Computed values

With DFT (PBEsol), we obtain for Mg3Zn3Al4N8 [C2] (+3% uniaxial strain along [010]) a mean electron mass of 0.22 m_e. Calculations on NiAg2Al5 [Pmm2, orthorhombic] with DFT (PBEsol) yield a volume of 15.2 Å³/atom. Calculations on ordered In0.5GaAl0.5O3 [Cm, monoclinic] (-0.8% biaxial strain in the (001) plane) with r2SCAN meta-GGA yield a calculated band gap of 3.07 eV. With DFT (PBEsol), we obtain for ScTiN2 [P4/mmm] a bulk modulus of 254 GPa. With DFT (PBEsol), we obtain for LaBi2 [Cmce, orthorhombic] (+2% biaxial strain in the (010) plane) an energy relative to the unstrained cell of 7.928 meV/atom and a mean in-plane stress, positive in tension of 1.996 GPa. With DFT (PBEsol), we obtain for YNbO4 [P2/c] (+2% biaxial strain in the (010) plane, other dimensions held) an energy relative to the unstrained cell of 11.54 meV/atom and a mean in-plane stress, positive in tension of 7.775 GPa. As measured, WO3 (hexagonal, P6/mmm) has a band gap of 2.74 eV (nanostructure, UV-vis diffuse reflectance). With GW (G₀W₀@PBE), we obtain for hexagonal WO3 [P6/mmm] a calculated band gap of 1.11 eV. With HSE06 hybrid DFT, we obtain for KNbO3 [P4mm, tetragonal] a calculated smallest direct gap of 3.830 eV. With revPBE, we obtain for IrFeCTe [Pmn21, orthorhombic] a density of states within about 0.2 eV of the Fermi level of 0.577 states/eV per atom and a largest spin moment on one atom of 1.829 μB. Calculations on AgLuS2 [R-3m] with vdW-DF (remark: doubtful) yield a hole mass (harmonic mean over directions) of 0.634 m_e. With HSE06 hybrid DFT, we obtain for ordered Zr0.5Ti0.5N [P4/mmm, tetragonal] a calculated band gap of 0.00 eV. Calculations on PtPdTe2Se2 [P3m1] with PET-MAD-S 1.6 (machine-learned potential) yield a lowest optical phonon at the zone centre (negative if imaginary) of 20.22 cm⁻¹. Calculations on ordered Mg0.5Cd0.25Zn0.25S [Pm, monoclinic] with r2SCAN meta-GGA yield a mean electron mass of 0.25 m_e. With DFT (PBEsol), we obtain for ordered Ge0.25Si0.75C [P3m1, trigonal] (+1.5% uniaxial strain along [0001], other dimensions held) a mean distance to the nearest neighbour of 1.907 Å, a shortest distance from C to its first shell of neighbours of 1.894 Å and a longest distance from C to its first shell of neighbours of 2.015 Å. With MACE-MPA-0 (machine-learned potential), we obtain for PtCuAl4 [P4/mmm, tetragonal] a bulk modulus of 106 GPa. Calculations on cubic Ti2C (-3% biaxial strain in the (001) plane, other dimensions held) with DFT (PBE) yield a density of states within about 0.4 eV of the Fermi level of 0.555 states/eV per atom, an energy relative to the unstrained cell of 25.60 meV/atom and a mean in-plane stress, positive in tension of -10.70 GPa. Calculations on TiNbMo2N4 [Cm] (at 1.5 GPa) with MACE-MPA-0 (machine-learned potential) yield a volume of 10.4 Å³/atom. Calculations on ordered CuIn0.5Ga0.5O2 [P-3m1, trigonal] (-1% uniaxial strain along [0001]) with DFT (PBEsol) (remark: doubtful) yield a hole mass (harmonic mean over directions) of 2.734 m_e. Calculations on GaAl3S6 [R3] (+1.6% biaxial strain in the (0001) plane) with DFT (PBE) yield a lowest optical phonon at the zone centre (negative if imaginary) of 105.8 cm⁻¹, a mean electronic relative permittivity of 8.139 and a long-wavelength refractive index (mean over directions) of 2.853. With DFT (PBEsol), we obtain for Ga2Al3NAs4 [I-4m2, tetragonal] a hole mass (harmonic mean over directions) of 0.133 m_e. When NaH (Fm-3m) is measured, the highest zone-centre phonon is 500.3 cm⁻¹ (powder, zone-centre TO phonon). With DFT (PBEsol), we obtain for rock-salt NaH (remark: without LO-TO splitting) a top optical phonon of 527 cm-1. With HSE06 hybrid DFT, we obtain for Pb2SnTiO6 [P4mm, tetragonal] a calculated smallest direct gap of 3.342 eV. Calculations on ordered Cd0.375Zn0.625S0.625Se0.375 [Cm, monoclinic] (+1.6% uniaxial strain along [010]) with Stillinger-Weber (force field) yield an energy relative to the unstrained cell of 1.670 meV/atom and a uniaxial stress, positive in tension of 1.490 GPa. With PBE+D3(BJ), we obtain for InGa2AlSb4 [Cm] (remark: doubtful: it includes the strain energy of another functional's geometry) an energy of formation of -0.07 eV/atom. Calculations on Li5PH2 [P4/mmm, tetragonal] with r²SCAN+D3(BJ) yield a calculated band gap of 0.92 eV. With RPBE, we obtain for Ge2SiC [Pmm2, orthorhombic] (-1% uniaxial strain along [010]) a density of states within about 0.2 eV of the Fermi level of 0.232 states/eV per atom and a mean Fermi velocity of 9.201 10⁵ m/s. Measurements on Se (P3121) at ambient pressure find a band gap of 1.8 eV (298 K). With PW91, we obtain for Se [Pmc21, orthorhombic] (at 4.5 GPa) a calculated band gap of 0.00 eV. When MgO (Fm-3m) is measured, the Poisson's ratio is 0.18 (295 K, Voigt-Reuss-Hill average of measured elastic constants), the longitudinal speed of sound is 9.68 km/s (periclase), the transverse speed of sound is 6.049 km/s (rock salt, 300 K, Hill average from single-crystal constants, ultrasonic pulse) and the Debye temperature is 946 K (calorimetric, low-temperature limit). With DFT (PBE), we obtain for MgO [Fm-3m] a Poisson's ratio (Hill average) of 0.175, a longitudinal speed of sound in a polycrystal of 9.647 km/s, a transverse speed of sound in a polycrystal of 6.053 km/s and an elastic Debye temperature of 927.5 K. With DFT (PBEsol), we obtain for GaAl2As3 [P3m1, trigonal] (+1.5% biaxial strain in the (0001) plane) (remark: without LO-TO splitting) a top optical phonon of 364 cm-1. With WC, we obtain for a 2D form of In2GaSe3 (+1% uniaxial strain along a shortest lattice vector) a mean electron mass of 0.17 m_e. With DFT (PBE), we obtain for Ta4OsFe2Ir [R-3m, rhombohedral] (-3.6% uniaxial strain along [0001], other dimensions held) a net moment of 0.44 μB/atom. With DFT (PBEsol), we obtain for VMoGe4 [P21/m] (-2% uniaxial strain along [100]) a calculated band gap of 0.00 eV.